Computed values

Formula	Symmetry	Case	Theory	Remark	Result	experimental value
EuGa	C2/m, no. 12	-	DFT-PBEsol	-	minimum interatomic distance 2.730 Å	-
Ga8Te4Se3S	P1, no. 1	-	PBE0	-	theoretical width of the largest electronic gap close to E_F 1.472 eV; theoretical electronic gap between occupied and empty levels 1.472 eV	-
Ti2In3	P4/m	Ta substituting for Ti, 1 in 12	WC	-	DOS within ~0.4 eV of E_F 0.662 states/eV per atom	-
NbSn2S4Se2	C2/m, no. 12	nanosheet, 3-layer	HISS	-	theoretical E_g 0.0 eV	-
Ge8SSe5Te2	Pm, no. 6	-	r²SCAN+rVV10	-	length of lattice vector a 9.124 Å; lattice constant b 3.870 Å; unit-cell edge length c 12.02 Å	-
TiTa2Si2	P4/mbm	Ge substituting for Si, 1 in 12	DFT-HSE06	-	substitutional energy 0.7 eV	-
La2WMoC3	Cm, no. 8	(010) slab, film 5.1 angstroms in thickness	DFT-PBEsol	-	DOS within ~0.2 eV of E_F 0.543 states/eV per atom	-
LaNiAu2	Cmcm, no. 63	-	BLYP	doubtful: it includes the strain energy of another functional's geometry	formation enthalpy -0.7 eV atom⁻¹	-
ZrSnTe4	P2/m, no. 10	nanosheet, 1 monolayer	r²SCAN+D3(BJ)-ATM	-	formation enthalpy -0.5 eV atom⁻¹	-
L10 AuCu	P4/mmm, no. 123	-	DFT (LDA)	doubtful: it includes the strain energy of another functional's geometry	formation enthalpy 0.0 eV atom⁻¹	formation enthalpy = -18 kJ/mol, or -0.0932 eV per atom (at 320 K, by liquid tin solution calorimetry)
Rb2TlInI4	P2/m, no. 10	iodine-site tellurium (next to 2 In, 3 Rb and 1 Tl), 1 of 16 replaced	DFT-r2SCAN	-	substitutional energy 1.8 eV	-
Ba2Ga3Al4Ge	P-4m2	-	DFT-r2SCAN	-	DOS within ~0.4 eV of E_F 0.242 states/eV per atom	-